DFT results

Cs2Al2Br3Cl3 [Fmm2]
functional: DFT-LDA
formation energy from the elements: -1.69 eV per atom

hexagonal AlB7N8 [P-6m2, #187]
functional: HSE06@PBE
calculated minimum vertical band gap: 5.351 eV

Hf2S2SeTe, two-dimensional (2D) nanosheet, +0.5% biaxial strain in its plane
functional: DFT-LDA
remark: doubtful
EA: 5.20 eV

beta-pearl ash, +0.5% uniaxial strain along [010]
functional: DFT (PBE)
remark: doubtful
hole effective mass (harmonic mean over directions): 4.459 mₑ

CuPtNiGa [F-43m]
functional: DFT (PBE)
atomic volume: 13.2 Å3/atom

alpha-AuTi3 [Pm-3m, #221]
functional: DFT (PBEsol)
Fermi-level density of states: 1.716 states/eV per atom
shear modulus (VRH average): 27.24 GPa
isotropic Young's modulus in the Voigt–Reuss–Hill (VRH) scheme: 77.00 GPa
elastic stiffness constant C11: 180.8 GPa
elastic stiffness constant C12: 131.2 GPa
elastic stiffness constant C44: 29.04 GPa

orthorhombic AgNS2 [Imm2, #44]
functional: r2SCAN+D3(BJ)
⟨vF⟩: 4.717 10⁵ m/s

Li4NCl [R-3m]
functional: DFT-LDA
CBM effective mass: 0.42 mₑ

rock-salt lanthanum monoselenide
functional: DFT (PBE)
atomic volume: 28.4 Å3/atom
expt.: volume = 27.60 Å³/atom (diffraction)

Hf3ZrO8 [P-4m2], on the lattice of Hf3TiO8
functional: DFT (PBEsol)
average nearest-neighbor distance: 2.059 Å
mean distance d_avg of the 4 nearest atoms from the Zr site: 2.063 Å

zinc-blende germanium carbide, -2.25% biaxial strain in the (110) plane, other dimensions held
functional: DFT (PBEsol)
lowest q = 0 optical phonon frequency ν_opt (minus sign if imaginary): 685.1 cm⁻¹
mean high-frequency relative permittivity: 7.681
directionally averaged long-wavelength refractive index: 2.772

orthorhombic nickel germanide [Pnma, #62], -1% uniaxial strain along [010]
functional: DFT (PBE)
a-axis lattice constant: 5.424 Å
b-axis length: 3.446 Å
unit cell dimension c: 5.866 Å
ρ_calc: 7.956 g/cc
average nearest-neighbor distance: 2.355 Å
minimum distance from Ni to its nearest neighbors: 2.355 Å
expt.: NiGe (Pnma): a = 5.381, b = 3.428, c = 5.811 Å (on the paper's own axes)

orthorhombic Mn2Pb5Sc4 [Ibam, #72]
functional: DFT (PBE)
atomic volume: 23.2 Å3/atom

rhombohedral AlGaO3 [R-3, #148], +3% biaxial strain in the (0001) plane
functional: HSE06@PBE
calculated electronic band gap: 5.10 eV
expt.: AlGaO3 (alloy, R-3c): band gap = 6.45 eV (film, XPS energy-loss onset)

tetragonal KGaF4 (potassium tetrafluorogallate) [I-4m2, #119]
functional: SCAN
formation energy from the elements: -2.87 eV per atom

rhombohedral C3Pb2Si3Sn2 [R3m, #160], at 16 GPa
functional: DFT (PBEsol)
average DOS within approximately ±0.2 eV of the Fermi level: 0.275 states/eV per atom